crystal & space group & case & theory & remark & result & measured \\
\hline
Mg2Ag2Ga2Se3S3 & P1 & - & HSE06 & - & average distance between S and its 4 nearest neighbours 2.448 Å & - \\
FrNa2AsS4 & I-42m & - & PBEsol & - & CBM effective mass 0.85 m_0 & - \\
hexagonal TiZr$_{3}$Hf$_{2}$N$_{6}$ & #189 & - & HSE06 & - & atomic volume 11.4 Å3/atom & - \\
monoclinic InScLaN$_{3}$ & #10 & - & MACE-MPA-0 (machine-learned potential) & without LO-TO splitting & highest Γ-point phonon frequency 552 1/cm & - \\
rhombohedral ordered Hg$_{0.4}$Cd$_{0.6}$S & #160 & - & HSE06 & - & ΔH$_{f}$ -0.57 eV per atom & - \\
cubic YLaAl$_{4}$ & #216 & - & PET-OMAD-S (machine-learned potential) & - & ΔH$_{f}$ -0.47 eV per atom & - \\
cubic WHfK$_{2}$O$_{6}$ & #225 & - & r2SCAN & - & ΔH$_{f}$ -2.84 eV per atom & - \\
tetragonal Fe$_{2}$Sr$_{2}$OSe$_{2}$F$_{2}$ & #139 & at 12 gigapascals & MACE-MPA-0 (machine-learned potential) & without LO-TO splitting & highest Γ-point phonon frequency 503 1/cm & - \\
orthorhombic Pb$_{2}$PtCaO$_{6}$ & #65 & at 7.5 gigapascals & r2SCAN & - & lowest optical-branch frequency at the BZ center (negative for an imaginary mode) 74.09 1/cm & - \\
tetragonal In$_{3}$PtBa & #107 & - & PBEsol & - & lowest optical-branch frequency at the BZ center (negative for an imaginary mode) 47.11 1/cm & - \\
rhombohedral RbICl$_{2}$ & #166 & - & HSE06 & - & lowest optical-branch frequency at the BZ center (negative for an imaginary mode) 27.46 1/cm & - \\
monoclinic SnZnCu$_{2}$Se$_{3}$Te & #8 & (001) in-plane biaxial strain of +1.2% & TM & - & calculated energy gap 0.00 eV & - \\
rhombohedral Al$_{2}$Cd$_{2}$O$_{5}$ & #160 & - & r2SCAN & - & atomic volume 11.7 Å3/atom & - \\
cubic Mg$_{2}$SiO$_{4}$ & #227 & (110) in-plane biaxial strain of +3% & r2SCAN & without LO-TO splitting & highest Γ-point phonon frequency 803 1/cm & unstrained Mg2SiO4 (Fd-3m): highest zone-centre phonon 834 cm⁻¹ (Raman) \\
MgCu2SnTe3Se & Cm & - & PBEsol & - & bulk modulus 51 GPa & - \\
cubic ordered Al$_{0.25}$In$_{0.75}$Sb & #215 & - & SCAN+rVV10 & - & calculated energy gap 0.27 eV & - \\
Ga5NAs4 & I-4 & - & GFN1-xTB (tight binding) & without LO-TO splitting & highest Γ-point phonon frequency 343 1/cm & - \\
monoclinic Sn$_{2}$Cu$_{2}$Sr & #12 & -1% uniaxial deformation along [001] & HSE06 & - & calculated energy gap 0.00 eV & - \\
orthorhombic AlAuS$_{2}$ & #49 & - & MACE-MPA-0+D3(BJ) (machine-learned potential) & - & Voigt–Reuss–Hill shear modulus 19.41 GPa; Hill-averaged Young's modulus 49.65 GPa; ΔE relative to R$\bar{3}$m 65.13 meV/atom; Poisson's ratio ν$_{H}$ in the Hill approximation 0.279 & - \\
CdGeN2 & I-42d & +1.6% biaxial strain in the (001) plane, other dimensions held & r2SCAN & - & calculated smallest valence-to-conduction band gap at the same k-point 1.030 eV & - \\
rhombohedral Al$_{3}$FeTaZr & #160 & - & PBEsol+SOC & - & density of electronic states g(E) within roughly 0.2 eV on either side of the Fermi level 0.804 states/eV per atom; largest local spin magnetic moment μ$_{spin}$ 1.773 μB; magnitude of the largest atomic orbital magnetic moment 0.111 μB & - \\
trigonal AlGa$_{2}$AsN$_{2}$ & #156 & - & r2SCAN & - & density of electronic states g(E) within roughly 0.2 eV on either side of the Fermi level 0.112 states/eV per atom & - \\
Pb5SSe2Te2 & I4mm & - & TM & - & CBM effective mass 0.28 m_0 & - \\
hexagonal VTiB$_{4}$ & #191 & (1+1) SL & PBEsol & - & ρ × λ parallel to the c axis 10.25 10⁻¹⁶ Ω m² & - \\
In2Se & Cmcm & - & PBEsol & - & density of electronic states g(E) within roughly 0.2 eV on either side of the Fermi level 0.264 states/eV per atom & - \\
tetragonal InAu$_{2}$Mg$_{3}$ & #123 & - & HSE06 & - & density of electronic states g(E) within roughly 0.2 eV on either side of the Fermi level 0.269 states/eV per atom & - \\
rock-salt TiC & - & uniaxial ε_[111] = +2%, ε$_{⊥}$ = 0 & PBEsol & - & lowest optical-branch frequency at the BZ center (negative for an imaginary mode) 514.9 1/cm & - \\
Ga3AlPAs3 & P3m1 & +1% biaxial strain in the (0001) plane & r2SCAN+D4 & - & atomic volume 22.3 Å3/atom & - \\
orthorhombic GaIn$_{3}$As$_{2}$Sb$_{2}$ & #25 & - & PBEsol & - & atomic volume 29.8 Å3/atom & - \\
Cs4RbCuO2Te & P4/mmm & - & r2SCAN & - & atomic volume 36.8 Å3/atom & - \\
In$_{2}$GaAlP$_{4}$ & Cm, #8 & - & SOGGA11 & - & atomic volume 23.1 Å3/atom & - \\
tetragonal Al$_{3}$MgBa & #119 & - & SevenNet-l3i5 (machine-learned potential) & - & ΔH$_{f}$ -0.21 eV per atom & - \\